Simulation summary

Within HSE06, a Bi_S center (site 2 of 3) in NaScP₂S₆ in No. 43 (sublattice concentration 1/24) is found to have a calculated largest gap near E_F of 1.246 eV, a calculated E_gap (HOMO-LUMO) of 1.246 eV, a total spin magnetic moment of the cell of 1 μ_B and a largest atomic spin magnetic moment of 0.296 μ_B.

Within DD-r2SCANH, a neutral P_As center (next to 1 Al and 3 Ga) in Ga₂AlP₂As in No. 156 (36-atom host supercell) is found to have a calculated largest gap near E_F of 2.229 eV and a calculated E_gap (HOMO-LUMO) of 2.229 eV.

Within HSE06, a neutral V_Sc center (site 3 of 3) in Y₄Sc₃InN₈ in No. 160 (48-atom host supercell) (remark: doubtful: the moment doesn't fit the electron count, so bands are partly filled on this k-mesh) is found to have a calculated largest gap near E_F of 0.947 eV, a calculated E_gap (HOMO-LUMO) of 0.000 eV, a total spin magnetic moment of the cell of 2.555 μ_B and a largest atomic spin magnetic moment of 0.425 μ_B.

A N_S center (site 2 of 3) in KCeSiS₄ in No. 11 (N doping level: 6.25%) was studied in PBEsol+SOC (remark: doubtful: the moment doesn't fit the electron count, so bands are partly filled on this k-mesh), where its calculated largest gap near E_F equals 1.396 eV and its calculated E_gap (HOMO-LUMO) equals 0.000 eV. As measured, undoped KCeSiS4 (P21/m) has an optical gap of 2.68 eV (powder, diffuse reflectance).

Within PBE0, vanadium incorporated on the Nb sublattice in rhombohedral KNbO₃ in No. 160 (V doping level: 14.3%) is found to have a calculated largest gap near E_F of 4.633 eV and a calculated E_gap (HOMO-LUMO) of 4.633 eV.

Within PBEsol, a sheet of Sn₂S₃ is found to have a calculated largest gap near E_F of 0.828 eV and a calculated E_gap (HOMO-LUMO) of 0.828 eV.

Se substituting for N in CuBC4N4 in P-43m (1 in 16) was studied in PBEsol, where its calculated largest gap near E_F equals 1.721 eV and its calculated E_gap (HOMO-LUMO) equals 0.000 eV.

Within HISS, a H_O center (3-fold site) in LuSeO₃F in No. 11 (sublattice concentration 1/12) is found to have a calculated largest gap near E_F of 2.760 eV, a calculated E_gap (HOMO-LUMO) of 2.760 eV and a total spin magnetic moment of the cell of 1 μ_B.

A Cd_Zn center in Sr₂ZnS₃ in No. 62 (sublattice concentration 1/8) was studied in HISS, where its calculated largest gap near E_F equals 3.801 eV and its calculated E_gap (HOMO-LUMO) equals 3.801 eV.

Within HSE06, a sheet of MnS2 is found to have a calculated largest gap near E_F of 0.749 eV, a calculated E_gap (HOMO-LUMO) of 0.749 eV and a largest atomic spin magnetic moment of 3.401 μ_B.

Within evGW@r2SCAN, RbLiCl₂ in No. 63 is found to have a calculated largest gap near E_F of 8.695 eV and a calculated E_gap (HOMO-LUMO) of 8.695 eV.

A Mg_Bi center in Bi₂Se₃O₁₀ in No. 15 (sublattice concentration 1/4) was studied in HISS, where its calculated largest gap near E_F equals 3.977 eV, its calculated E_gap (HOMO-LUMO) equals 1.790 eV, its total spin magnetic moment of the cell equals 1 μ_B and its largest atomic spin magnetic moment equals 0.253 μ_B.

Within HSE06+D3, WMo₃S₃Se₅ in No. 1 is found to have a calculated largest gap near E_F of 1.499 eV and a calculated E_gap (HOMO-LUMO) of 1.499 eV.

Within HSE06, a Ta_V center in LaVO₄ in No. 14 (sublattice concentration 1/4) is found to have a calculated largest gap near E_F of 5.191 eV and a calculated E_gap (HOMO-LUMO) of 5.191 eV. As measured, undoped LaVO4 (monoclinic monazite, P21/c) has a band gap of 3.4 eV (powder, 300 K, diffuse reflectance).

Within HISS, a Se_Br center (5-fold site) in K₂NiBr₅ in No. 107 (sublattice concentration 1/20) (remark: doubtful) is found to have a calculated largest gap near E_F of 1.327 eV.

Within HSE06, KP in No. 19 is found to have a calculated largest gap near E_F of 1.760 eV and a calculated E_gap (HOMO-LUMO) of 1.760 eV.